EuPb [P4/mmm] was studied in r²SCAN, where its average volume per atom equals 31.2 Å^3/atom. When EuPb (P4/mmm) is measured, the volume is 31.31 Å³/atom (diffraction). cubic CsCaCrF6 [F-43m] was studied in r²SCAN (remark: the magnetic order is undecided), where its largest atomic magnetic moment equals 2.42 μ_B, its volume magnetization μ0M equals 0.00 T and its energy of the lowest non-ferromagnetic order relative to the ferromagnetic state equals 0.0 meV per magnetic atom. Within r2SCAN+rVV10, rhombohedral KAu3S2 [R-3m] is found to have a density of 6.66 g/cm3, a signed distance to the hull of all other phases (positive above) of 42 meV per atom and a cohesive energy of 3.51 eV/atom. triclinic NaMnB2O5 [P1] was studied in r2SCAN+U, where its largest atomic magnetic moment equals 3.27 μ_B, its volume magnetization μ0M equals 0.49 T and its energy of the lowest non-ferromagnetic order relative to the ferromagnetic state equals 1 meV per magnetic atom. Within r²SCAN, orthorhombic MnFe3B [Cmcm] is found to have an E_f of -0.10 eV/atom. Within r²SCAN, rhombohedral VCr4Al2C3 [R-3m] (spin-restricted) is found to have a B0 of 214 GPa. Within HSE06, orthorhombic RaSrHf2O6 [Cmmm] is found to have a calculated minimum direct energy gap of 5.38 eV. Within r2SCAN+rVV10, rhombohedral RbNdTe2 [R-3m] is found to have an average volume per atom of 39.1 Å^3/atom. In experiments on it, the volume is 38.70 Å³/atom (diffraction). orthorhombic ThTaN3 [Pnma] was studied in PBE, where its net spin moment equals 0.00 μB/atom. cubic Ag4SiSe4 [P-43m] was studied in r²SCAN, where its calculated band gap equals 0.00 eV. Within r2SCAN+rVV10, monoclinic Rb2YBiS4 [P2/c] is found to have an E_f of -1.56 eV/atom. cubic Ra2NbMoO6 [Fm-3m] was studied in HSE06, where its E_f equals -2.64 eV/atom. Sm3Fe3WO12 [P1] was studied in a learned potential, on a structure that the potential relaxed and DFT didn't, where its volume after relaxation with a machine-learning interatomic potential instead of DFT equals 12.05 Å^3/atom, its formation energy from a machine-learning potential on its own relaxed structure without DFT relaxation equals -2.666 eV/atom and its MLP-predicted formation energy with respect to competing phases for a structure relaxed by the MLP only, without DFT equals 87 meV per atom. BiO(N3) [P4/nmm] was studied in r2SCANh, where its E_f equals -0.01 eV/atom. CdTcI2Cl4 [P-1] was studied in HSE06+D3, where its net spin moment equals 0.00 μB/atom. monoclinic NiPd2S6 [P21/c] was studied in HSE06, where its calculated band gap equals 1.54 eV.